{"formula": "Ni2SiO4", "sg": "Fd-3m", "expt.": "volume 9.30 Å³/atom (296 K, diffraction)", "xc": "DFT-PBEsol", "V/N [Å³/atom]": 9.2}
{"formula": "α-alumina", "expt.": "electronic permittivity 3.1 (single crystal, 300 K)", "xc": "DFT-PBE", "lowest ω_opt(Γ) (< 0 if imaginary) [cm^-1]": 286.7, "average ε∞": 3.261}
{"formula": "monoclinic ordered W0.5Mo0.5N", "sg": "Cc, monoclinic", "case": "under biaxial strain of +1% in the (010) plane", "xc": "DFT-PBEsol", "V/N [Å³/atom]": 10.0}
{"formula": "monoclinic CoCu3Al5", "sg": "P2/m, monoclinic", "xc": "EAM (force field)", "V/N [Å³/atom]": 16.7}
{"formula": "tetragonal Ti2Mo2CN", "sg": "I-4m2, tetragonal", "xc": "DFT-PBE", "a [Å]": 4.237, "unit-cell edge length c [Å]": 8.528, "mass per unit volume [g/cm^3]": 6.803, "mean nearest-neighbour distance [Å]": 2.029, "shortest N–neighbor distance in the first coordination shell [Å]": 2.053, "maximum distance from N to its first-shell neighbors [Å]": 2.122}
{"formula": "fcc nickel", "expt.": "saturation moment per atom 0.604 μB (fcc, 0 K)", "xc": "DFT-PBEsol", "magnetic moment [μB/atom]": 0.67}
{"formula": "cubic palladium", "sg": "Fm-3m, cubic", "expt.": "volume 14.75 Å³/atom (diffraction)", "xc": "WC", "V/N [Å³/atom]": 14.7}
{"formula": "Y3BAs4", "sg": "P3m1", "case": "at 8 GPa", "xc": "HSE06@PBE", "calculated minimum direct band gap [eV]": 0.897}
{"formula": "Sn7PbO8", "sg": "Cm", "xc": "rev-vdW-DF2", "remark": "doubtful", "mh* (harmonic average over directions) [m_e]": 1.455}
{"formula": "D022-TiGa3", "case": "under biaxial strain of +0.8% in the (100) plane", "xc": "PET-OMat-S (machine-learned potential)", "E_strain [meV per atom]": 0.893, "avg. in-plane stress (+ = tension) [GPa]": 1.127}
{"formula": "cubic Ba2SbVO6", "sg": "Fm-3m, cubic", "xc": "LAK", "magnetic moment [μB/atom]": 0.20}
{"formula": "A-lanthanum oxide", "case": "under biaxial strain of +1.5% in the (10-10) plane", "expt.": "unstrained La2O3 (P-3m1): band gap 6.0 eV", "xc": "HSE06@PBE", "calculated energy gap [eV]": 5.69}
{"formula": "monoclinic ordered GeS0.5Se0.5", "sg": "P2_1/m, monoclinic", "case": "-2.4% [100] uniaxial strain", "xc": "rev-vdW-DF2", "electron band mass [m_e]": 0.24}
{"formula": "monoclinic YAlGa2N4", "sg": "Cm, monoclinic", "xc": "PET-OMAD-S (machine-learned potential)", "remark": "without LO-TO splitting", "maximum zone-center phonon frequency (no LO-TO splitting) [cm^-1]": 678}
{"formula": "orthorhombic Pb2SnTe4", "sg": "Ama2, orthorhombic", "xc": "AM05", "remark": "doubtful", "mh* (harmonic average over directions) [m_e]": 0.312}
{"formula": "trigonal GeSi5C6", "sg": "P3m1, trigonal", "xc": "DFT-PBE", "mh* (harmonic average over directions) [m_e]": 0.549}